DFT-r2SCAN predicts that orthorhombic SrYAgSe$_3$ in Cmcm, orthorhombic (+1% isotropic strain within the (100) plane) has a calculated VBM–CBM gap of 1.76 eV. HLE17 predicts that tetragonal Sc$_5$Bi$_4$S in I4/mmm, tetragonal has a DOS near E$_F$ (about ±0.2 eV) of 0.353 states/eV per atom. SevenNet-0 (machine-learned potential) gives tetragonal BaAl$_2$SnO$_6$ in P4/mmm, tetragonal a K$_0$ of 171 GPa. DFT-PBEsol gives tetragonal SrMoCO$_2$ in P4/mmm, tetragonal (remark: doubtful) a DOS near E$_F$ (about ±0.2 eV) of 0.472 states/eV per atom. EAM (force field) gives cubic TaNi$_7$ in Fm$\bar{3}$m, cubic (-3% strain applied along the [110] axis) a strain energy of 9.067 meV atom⁻¹ and a stress along the uniaxial loading direction (positive for tension) of -8.800 GPa. DFT-HSE06 predicts that TlPbSbBr6 in P312 has an atomic volume of 39.9 A^3/atom. DFT-PBEsol predicts that CsRbSn2O3 in R-3m (+3.6% shear strain between [1-100] and [0001]) (remark: doubtful: the result may have an error that comes from the set-up or the analysis) has an electron effective mass of 0.28 m_e. SevenNet-0+D3(BJ) (machine-learned potential) gives monoclinic GaSeF in C2/m, monoclinic a ΔH$_f$ of -1.40 eV/atom. DFT-PBEsol gives trigonal Ni$_5$Cu$_7$ in P3m1, trigonal (under 4.5 GPa pressure) a DOS near E$_F$ (about ±0.4 eV) of 0.926 states/eV per atom, a near-E$_F$ spin polarization of -32.50 % and a maximum site-projected spin moment of 0.436 Bohr magnetons. optPBE-vdW predicts that orthorhombic Ir$_3$PdNi$_4$ in Pmm2, orthorhombic (same cell size and shape as Co$_3$PdNi$_4$) has a DOS near E$_F$ (about ±0.2 eV) of 1.235 states/eV per atom. DFT-r2SCAN predicts that tetragonal K$_2$TeO$_2$F$_4$ in I4/m, tetragonal has a calculated smallest direct gap of 4.110 eV. HSE06+D3(BJ) gives stibnite diantimony trisulfide in Pnma, orthorhombic (-0.75% isotropic strain within the (100) plane) a calculated VBM–CBM gap of 1.82 eV. In the lab, unstrained Sb2S3 (orthorhombic stibnite, Pnma) shows a band gap of 1.7 eV (single crystal, optical absorption). DFT-PBEsol predicts that monoclinic MoIrNi in P2$_1$/m, monoclinic (-1.5% isotropic strain within the (001) plane) has an atomic volume of 13.0 A^3/atom. MACE-MPA-0 (machine-learned potential) gives rhombohedral Mg$_3$CdHfO$_6$ in R3m, rhombohedral an atomic volume of 13.4 A^3/atom. DFT-HSE06 predicts that orthorhombic AuCu$_2$GaTe$_4$ in Pmm2, orthorhombic has a DOS near E$_F$ (about ±0.4 eV) of 0.459 states/eV per atom. SevenNet-l3i5 (machine-learned potential) gives trigonal GaB$_5$P$_6$ in P3m1, trigonal a lowest optical-branch frequency at the BZ center (negative for an imaginary mode) of 62.15 cm⁻¹. DFT-r2SCAN predicts that rhombohedral CsRb$_2$Ag$_3$As$_2$ in R$\bar{3}$m, rhombohedral (-1.5% isotropic strain within the (0001) plane) has a calculated smallest direct gap of 1.479 eV. DFT-HSE06 predicts that monoclinic NiPd$_5$In$_4$ in C2/m, monoclinic has a ΔH$_f$ of -0.43 eV/atom. LAK gives hexagonal K$_2$Cu in P6/mmm, hexagonal a ΔH$_f$ of 0.41 eV/atom. r2SCAN+rVV10 gives tetragonal CoZr$_4$N$_5$ in I4/m, tetragonal (ferromagnetic (110) sheets with alternating magnetization) a net magnetization of 0.00 Bohr magnetons per atom. DFT-r2SCAN gives monoclinic ditantalum pentoxide in C2/m, monoclinic (remark: doubtful: it relaxed to a cell whose proportions differ from the given one's by over 8%) a 50th-percentile optical transition energy of 7.913 eV. DFT-HSE06 predicts that rhombohedral CdSc$_4$Ir$_2$ in R$\bar{3}$m, rhombohedral has a calculated VBM–CBM gap of 0.00 eV. M08-HX gives orthorhombic CZGeS in Ama2, orthorhombic a calculated VBM–CBM gap of 4.67 eV. In experiments on Cu2ZnGeS4 (wurtz-stannite, Pmn21), the band gap is 2.25 eV (direct). MN15 gives orthorhombic HgZn$_2$Te$_3$ in Imm2, orthorhombic a calculated VBM–CBM gap of 2.24 eV. rVV10 gives monoclinic C$_4$H$_4$N$_8$ in P2$_1$/c, monoclinic (under 6 GPa pressure) (remark: doubtful) a harmonic average of the effective mass of holes over crystal directions of 2.093 m_e. DFT-HSE06 gives Rb3ReO4 in Imm2 (on the lattice of Cs3ReO4) a calculated smallest direct gap of 3.073 eV. DFT (LDA) gives BaVO2H in P4/mmm a DOS near E$_F$ (about ±0.2 eV) of 0.562 states/eV per atom, a near-E$_F$ spin polarization of -1.40 % and a maximum site-projected spin moment of 0.388 Bohr magnetons. HSE12s gives orthorhombic ZrIrSi in Pnma, orthorhombic (same cell size and shape as NbIrSi) a calculated VBM–CBM gap of 0.00 eV. As measured, unstrained ZrIrSi (C37 (Co2Si type), Pnma) has a band gap of 0 eV (a metal, no gap). DFT-PBEsol predicts that Mn3Ni5 in Cmmm has a ΔH$_f$ of -0.01 eV/atom. MS0 predicts that trigonal CaCd$_3$Se$_2$Te$_2$ in P3m1, trigonal has a ΔH$_f$ of -0.74 eV/atom. optB88-vdW predicts that S in I4/mmm (at 2 GPa) has a DOS near E$_F$ (about ±0.2 eV) of 0.329 states/eV per atom and an average band velocity magnitude at E$_F$ of 8.702 10⁵ m/s. PET-OMat-S (machine-learned potential) predicts that spinel NiRh$_2$S$_4$ has a ΔH$_f$ of -0.48 eV/atom.